* ScOsB2 [Pnma]: r2SCAN V/N 11 Å³/atom
* Cu5Ge [R32]: optB86b-vdW V/N 12 Å³/atom
* La5AuTe4 [I4/m]: r2SCAN+rVV10 V/N 33 Å³/atom
* Hf2CuGe4 [Cmcm]: r2SCAN V/N 17 Å³/atom; vs expt.: volume 16.57 Å³/atom (diffraction)
* In4Te3S2 [C2/m]: r2SCAN+rVV10 V/N 28 Å³/atom
* Ca2Al2O5 [Ima2]: r2SCAN+rVV10 V/N 11 Å³/atom
* Sc5SbTe5 [C2/m]: r2SCAN+rVV10 V/N 27 Å³/atom
* La5Bi3 [P6_3/mcm]: r2SCAN+rVV10 V/N 34 Å³/atom
* Mg2Ag5Cd5 [C2/m]: r2SCAN V/N 19 Å³/atom
* β-CrAsO4: r2SCAN+U V/N 11 Å³/atom
* BiAsS3 [Pnma]: r2SCAN V/N 25 Å³/atom
* Mg13Ir3 [R-3c]: r2SCAN V/N 19 Å³/atom; vs expt.: volume 19.68 Å³/atom (diffraction)
* MgHg2ZnSe4 [I-4]: r2SCAN+rVV10 V/N 26 Å³/atom
* BaSr2O3 [P-3m1]: r2SCANh V/N 18 Å³/atom
* Cs2Ti4O9 [C2/m]: r2SCAN V/N 15 Å³/atom
* K2Te [Fm-3m]: HSE06 V/N 46 Å³/atom; vs expt.: volume 46.50 Å³/atom (diffraction)
* Cu3Ga3SiSe8 [P-4]: r2SCAN V/N 22 Å³/atom
* AgRhS2 [R3m]: r2SCAN+rVV10 V/N 18 Å³/atom
* SrZnMoF7 [P21/c]: r2SCAN V/N 13 Å³/atom
* PrRu2SiC [Cmcm]: r2SCAN V/N 16 Å³/atom
* ScHf2Al3C5 [P63/mmc], no spin: r2SCAN V/N 12 Å³/atom
* KCu3Te3 [R-3]: r2SCAN V/N 27 Å³/atom
* Ga4GeSb2Te [I-42m]: HSE06 V/N 28 Å³/atom
* Mn2InW3Se8 [Cm]: r2SCAN V/N 22 Å³/atom